First-principles data

crystal & space group & system & measured & method & remark & volume [Å³ per atom] \\
\hline
TiPtSi2 & Pmmm & - & - & PET-MAD-S 1.6 (machine-learned potential) & doubtful: it relaxed to a cell whose proportions differ from the given one's by over 8% & 14.0 \\
HfNiGa & P$\bar{6}$2m, hexagonal & uniaxial strain ε = +2% along [0001] & - & DFT (PBEsol) & - & 15.0 \\
Co3CuInSn & P3m1 & - & - & vdW-DF-cx & - & 13.7 \\
Mn$_{4}$Fe$_{4}$Co & I4/mmm, tetragonal & - & - & MACE-MPA-0 (machine-learned potential) & - & 11.6 \\
Cr2NiAg & P4/mmm & - & - & PET-OMat-S (machine-learned potential) & - & 12.8 \\
CHI$_{3}$ & P6$_{3}$, hexagonal & at p = 3 GPa & - & r²SCAN+D3(BJ) & - & 24.8 \\
SnZrSe$_{2}$Te$_{2}$ & Cm, monoclinic & - & - & r²SCAN+D3(BJ) & - & 29.6 \\
Cd$_{3}$S$_{2}$Se & C2/c, monoclinic & - & - & GAM & - & 23.6 \\
BaWSe$_{3}$ & Pm$\bar{3}$m, cubic & - & - & AM05 & - & 24.8 \\
Sc5HfAu4 & P4/mmm & - & - & r2SCAN meta-GGA & - & 20.2 \\
Ru$_{2}$Co$_{3}$PtAl$_{2}$ & Pmmm, orthorhombic & - & - & DFT (PBEsol) & doubtful: it relaxed to a cell whose proportions differ from the given one's by over 8% & 12.3 \\
Fe$_{3}$Ni & Immm, orthorhombic & at p = 2 GPa & - & EAM (force field) & - & 11.1 \\
C8H18N2S4 & C2/m & - & - & SevenNet-0+D3(BJ) (machine-learned potential) & doubtful: it relaxed to a cell whose proportions differ from the given one's by over 8% & 9.9 \\
α-WB & - & uniaxial strain ε = +3% along [100] & unstrained WB (I41/amd): volume = 10.27 Å³/atom (diffraction) & r²SCAN+rVV10 & - & 10.5 \\
LiAgCrO$_{4}$ & I$\bar{4}$, tetragonal & - & - & MACE-MPA-0 (machine-learned potential) & - & 15.6 \\
LaFe$_{2}$AlO$_{6}$ & P4/mmm, tetragonal & - & - & DFT (PBEsol) & doubtful & 10.5 \\
ZrTiO4 & I-4m2 & - & - & MS0 & - & 13.0 \\
GdCuSi & P4/nmm, tetragonal & - & - & BEEF-vdW & - & 19.0 \\
Bi$_{2}$SbS$_{4}$ & Imma, orthorhombic & - & - & DFT (PBEsol) & - & 25.8 \\
VSiC2 & R3m & - & - & r2SCAN meta-GGA & - & 10.9 \\
Mg4SSe3 & Amm2 & - & - & PET-OMat-S (machine-learned potential) & - & 26.0 \\
Ag7Cu3 & C2/m & - & - & PET-OMat-S (machine-learned potential) & - & 16.0 \\
Ca$_{3}$ZnO & Pm$\bar{3}$m, cubic & +2% (110) biaxial strain & - & DFT-LDA & - & 21.2 \\
MoB & I4$_{1}$/amd, tetragonal & uniaxial strain ε = -4.5% along [001] & unstrained MoB (I41/amd): volume = 10.23 Å³/atom (diffraction) & DFT (PBEsol) & - & 9.9 \\